Computed values

Ge$_{2}$Rh$_{2}$Y [I4/mmm], Si replacing Ge (Si$_{\mathrm{Ge}}$), dopant: Si, 25% by r2SCAN meta-GGA -> lattice constant a 4.092 Å, lattice constant c 10.21 Å, mean distance from the doped site to its 5 nearest neighbours 2.386 Å, change in volume per atom -1.708 %
B$_{6}$CsH$_{6}$K [F$\bar{4}$3m] by DFT (PBEsol) -> mean electronic relative permittivity 2.898, long-wavelength refractive index (mean over directions) 1.702, birefringence (extraordinary less ordinary index) 0.000
trigonal Te [P3121], (0001) surface, 6.0 Å film by r2SCAN meta-GGA -> ionization energy 5.85 eV; vs measured: Te (P3121): ionisation energy 4.9 eV (photoemission threshold)
tetragonal ReSTe [I-4m2], neutral S antisite on the Re site, 24-atom supercell by DFT (PBE) -> mean outward shift of the defect site's first shell of neighbours -0.236 Å, largest shift of a host atom 0.265 Å
BGaPSb [I2$_{1}$2$_{1}$2$_{1}$] by PET-OMat-S (machine-learned potential) -> shear modulus (Hill average) 52.53 GPa, Young's modulus (Hill average) 130.7 GPa, highest zone-centre vibration of the computed cell 619.9 cm⁻¹, energy of mixing from GaBP2 and GaBSb2 in the P-4m2 structure 29.78 meV/atom, Poisson's ratio (Hill average) 0.243, Vickers hardness (empirical estimate) 7.932 GPa
YAuPb [F-43m], (110) surface, 7.1 Å film by revPBE (remark: doubtful: it includes the strain energy of another functional's geometry) -> surface energy 0.85 J/m²
PbSb2O6-type CaO$_{6}$Sb$_{2}$, N replacing O (N$_{\mathrm{O}}$), dopant: N, 4.17% by HSE06+D4 -> calculated widest gap near the Fermi level 3.416 eV, calculated gap between filled and empty levels 3.416 eV, net spin moment of the cell 1 μB, largest spin moment on one atom 0.711 μB; vs measured: undoped CaO6Sb2 (layered structure, P-31m): band gap 3.6 eV
Sn2GeSi5 [P1] by GFN1-xTB (tight binding) -> highest zone-centre vibration of the computed cell 493.8 cm⁻¹, energy of mixing from Sn3Si5 and Ge3Si5 in the Cm structure -58.75 meV/atom
rhombohedral Al4C3 [R-3m], (11-20) surface, 5.0 Å film by B3LYP -> calculated smallest direct gap 1.548 eV
SnGeO4 [Cmmm], neutral Sn-on-Ge antisite, 24-atom cell by PBE0+D3(BJ) -> calculated widest gap near the Fermi level 3.942 eV, calculated gap between filled and empty levels 3.942 eV
AsGaIn$_{2}$N$_{2}$ [C2], Se replacing N (Se$_{\mathrm{N}}$) (next to 2 Ga and 2 In), on 1 of 10 sublattice sites by DFT (PBE) -> density of states within about 0.4 eV of the Fermi level 0.123 states/eV per atom
VSnS4 [C2/m], sheet, 2 layers by rVV10 -> mean distance to the nearest neighbour 2.413 Å, height between the outermost atoms 8.589 Å, mean spacing of the layers 5.636 Å
Al$_{4}$CuPt [P4/mmm] by DFT (PBE) -> elastic constant C33 159.5 GPa, elastic constant C44 45.31 GPa, Poisson's ratio (Hill average) 0.327, longitudinal speed of sound in a polycrystal 5.247 km/s, transverse speed of sound in a polycrystal 2.663 km/s, elastic Debye temperature 346.0 K
MgZn3O4 [P3m1], (11-20) surface, 8.2 Å film by PBEsol+D3(BJ) -> electron affinity 4.06 eV
NbNiSi [F-43m], neutral Nb-on-Ni antisite, 24-atom cell, from the pure elements by PET-OMat-S (machine-learned potential) -> formation energy 3.22 eV
AlGeLa [I4$_{1}$md], neutral antisite Al on the Ge sublattice (Al$_{\mathrm{Ge}}$), periodic cell with 30 atoms by DFT (PBE) -> density of states within about 0.4 eV of the Fermi level 0.316 states/eV per atom
Al$_{2}$As$_{3}$In$_{2}$P [Pm], Pb replacing In (Pb$_{\mathrm{In}}$) (next to 3 As and 1 P), dopant: Pb, 25% by DFT-LDA -> lattice constant a 5.809 Å, lattice constant b 4.080 Å, lattice constant c 8.310 Å, mean distance from the doped site to its 4 nearest neighbours 2.745 Å, change in volume per atom 2.554 %
Cu$_{3}$KO$_{2}$ [R$\bar{3}$m] by DFT (PBEsol) -> lattice constant a 6.146 Å, lattice constant c 9.002 Å
ScGaAlN3 [P3m1], (11-20) surface, 6.4 Å film by HSE03 -> calculated smallest direct gap 2.834 eV
Cd$_{4}$MgSTe$_{4}$ [Cm] by r2SCAN meta-GGA -> hole mass (harmonic mean over directions) 0.290 m_e
hcp Pd [P6$_{3}$/mmc] by DFT (PBEsol) -> lattice constant a 2.719 Å, lattice constant c 4.559 Å
S$_{3}$Y$_{2}$ [Pbcn] by r2SCAN meta-GGA -> volume 24.4 Å³ per atom; vs measured: S3Y2 (P21/m): volume 23.57 Å³/atom (293 K, diffraction)
triclinic In4GaAlP6 [P1], substitutional Pb impurity at the In site (site 1 of 4), 1 out of 16 by vdW-DF2 (remark: doubtful: it includes the strain energy of another functional's geometry) -> substitution energy 1.31 eV
Cd$_{3}$S$_{4}$Zn [Pmm2] by DFT (PBE) -> calculated band gap 1.17 eV